Simulation summary

2H-niobium(IV) selenide (+3% (0001) biaxial strain) was studied in rVV10 (remark: without LO-TO splitting), where its highest optical phonon frequency at Γ equals 256 cm⁻¹.

Within PBEsol, Ta$_{2}$Si$_{3}$C$_{4}$Ge (space group I$\bar{4}$m2, no. 119) (-1.5% (110) biaxial strain) (remark: without LO-TO splitting) is found to have a highest optical phonon frequency at Γ of 773 cm⁻¹.

Within PET-OMat-S+D3(BJ) (machine-learned potential), In$_{5}$AlAs$_{3}$Bi$_{3}$ (space group P3m1, no. 156) (remark: without LO-TO splitting) is found to have a highest optical phonon frequency at Γ of 340 cm⁻¹.

Ni$_{2}$B (dinickel boride) (space group C2/m, no. 12) was studied in r²SCAN (remark: without LO-TO splitting), where its highest optical phonon frequency at Γ equals 691 cm⁻¹.

Within PBEsol, Mg$_{2}$SiGeBi$_{4}$ (space group I$\bar{4}$, no. 82) (remark: without LO-TO splitting) is found to have a highest optical phonon frequency at Γ of 295 cm⁻¹.

Within HSEsol, WNi$_{3}$In$_{2}$ (space group P4/mmm, no. 123) (remark: without LO-TO splitting) is found to have a highest optical phonon frequency at Γ of 227 cm⁻¹.

Experiment gives unstrained ZnSe (zinc blende, F-43m) a highest zone-centre phonon of 205 cm⁻¹ (powder, 300 K, Raman scattering). zinc-blende ZnSe (+3% strain along the [001] axis, no transverse cell relaxation) was studied in PBEsol (remark: without LO-TO splitting), where its highest optical phonon frequency at Γ equals 199 cm⁻¹.

When GeSe (P63mc) is measured, the highest zone-centre phonon is 269 cm⁻¹ (gamma, hexagonal layered, Raman spectroscopy). Within rVV10, γ-germanium(II) selenide (remark: without LO-TO splitting) is found to have a highest optical phonon frequency at Γ of 240 cm⁻¹.

When unstrained SiO2 (rutile (stishovite), P42/mnm) is measured, the highest zone-centre phonon is 967 cm⁻¹ (Raman scattering). SiO$_{2}$ (silicon(IV) oxide) (space group Cc, no. 9) (biaxially strained by +1.6% in the (010) plane, cell otherwise fixed) was studied in r²SCAN (remark: without LO-TO splitting), where its highest optical phonon frequency at Γ equals 1248 cm⁻¹.

Within PET-OMAD-S (machine-learned potential), ZrAgGa$_{2}$ (space group P4/mmm, no. 123) (under an applied pressure of 3 GPa) (remark: without LO-TO splitting) is found to have a highest optical phonon frequency at Γ of 227 cm⁻¹.

Ir$_{4}$Cu$_{3}$ (space group R3, no. 146) (under an applied pressure of 20 GPa) was studied in r²SCAN (remark: without LO-TO splitting), where its highest optical phonon frequency at Γ equals 254 cm⁻¹.

CrFeCoSi (space group F-43m) was studied in PET-OMat-S (machine-learned potential) (remark: without LO-TO splitting), where its highest optical phonon frequency at Γ equals 335 cm⁻¹.

CsLiPdF$_{6}$ (space group P312, no. 149) was studied in r²SCAN (remark: without LO-TO splitting), where its highest optical phonon frequency at Γ equals 606 cm⁻¹.

HgAl4As4Se (space group R3m) (on the lattice of HgGa4As4Se) was studied in HSE06 (remark: without LO-TO splitting), where its highest optical phonon frequency at Γ equals 395 cm⁻¹.

Within MACE-MPA-0 (machine-learned potential), TiAu$_{2}$ (space group I4/mmm, no. 139) (remark: without LO-TO splitting) is found to have a highest optical phonon frequency at Γ of 201 cm⁻¹.

Within PBEsol, post-perovskite calcium metastannate (remark: without LO-TO splitting) is found to have a highest optical phonon frequency at Γ of 668 cm⁻¹.

Bi$_{2}$OS$_{2}$ (space group P4/nmm, no. 129) was studied in r2SCAN+D3(BJ) (remark: without LO-TO splitting), where its highest optical phonon frequency at Γ equals 484 cm⁻¹.

Within r²SCAN, BiInRb2I6 (space group R3, rhombohedral) (at p = 3 GPa) (remark: without LO-TO splitting) is found to have a highest optical phonon frequency at Γ of 132 cm⁻¹.

Within r2SCAN+D3(BJ), ordered MoSe$_{0.5}$Te$_{1.5}$ (space group Pm, no. 6) (remark: without LO-TO splitting) is found to have a highest optical phonon frequency at Γ of 316 cm⁻¹.

Within PET-OMat-S (machine-learned potential), NiAs-type PtSn (space group P6$_{3}$/mmc, no. 194) (+1.5% (0001) biaxial strain) (remark: without LO-TO splitting) is found to have a highest optical phonon frequency at Γ of 185 cm⁻¹.

ordered In$_{0.875}$Al$_{0.125}$N (space group P3m1, no. 156) was studied in PBEsol (remark: without LO-TO splitting), where its highest optical phonon frequency at Γ equals 727 cm⁻¹.

Within PET-OMat-S (machine-learned potential), Sc3C2 (space group R-3m) (remark: without LO-TO splitting) is found to have a highest optical phonon frequency at Γ of 574 cm⁻¹.

In experiments on unstrained PtN2 (Pa-3), the highest zone-centre phonon is 892 cm⁻¹ (Raman). pyrite-type platinum dinitride (+0.8% (001) biaxial strain) was studied in r²SCAN (remark: without LO-TO splitting), where its highest optical phonon frequency at Γ equals 890 cm⁻¹.

MgY2GeN4 (space group I-42m) was studied in r²SCAN (remark: without LO-TO splitting), where its highest optical phonon frequency at Γ equals 670 cm⁻¹.

Sn2Ge2S3Se (space group Cm) was studied in r²SCAN (remark: doubtful: it relaxed to a cell whose proportions differ from the given one's by over 8%; without LO-TO splitting), where its highest optical phonon frequency at Γ equals 252 cm⁻¹.

ordered TaGe$_{0.75}$Sn$_{0.25}$ (space group R3m, no. 160) was studied in r²SCAN (remark: without LO-TO splitting), where its highest optical phonon frequency at Γ equals 264 cm⁻¹.

Within HSE06, B$_{3}$N$_{2}$Sb (space group P$\bar{4}$m2, no. 115) (remark: without LO-TO splitting) is found to have a highest optical phonon frequency at Γ of 1159 cm⁻¹.

Within PBEsol, Mg2CdHg4Te7 (space group R3m) (remark: without LO-TO splitting) is found to have a highest optical phonon frequency at Γ of 261 cm⁻¹.

Within HSE06, ordered Cs$_{0.5}$Li$_{0.5}$H (space group R3m, no. 160) (remark: without LO-TO splitting) is found to have a highest optical phonon frequency at Γ of 845 cm⁻¹.

In experiments on unstrained CaO (Fm-3m), the highest zone-centre phonon is 295 cm⁻¹ (infrared dielectric response). CaO (space group P63/mmc) (+1.5% biaxial strain in the (0001) plane, other dimensions held) was studied in r²SCAN (remark: without LO-TO splitting), where its highest optical phonon frequency at Γ equals 521 cm⁻¹.

Within HSE06, Ca2GaSbO6 (space group C2/m) (remark: without LO-TO splitting) is found to have a highest optical phonon frequency at Γ of 789 cm⁻¹.

Within PBEsol+D3, SrMg2Bi2 (space group I4/mmm) (remark: without LO-TO splitting) is found to have a highest optical phonon frequency at Γ of 265 cm⁻¹.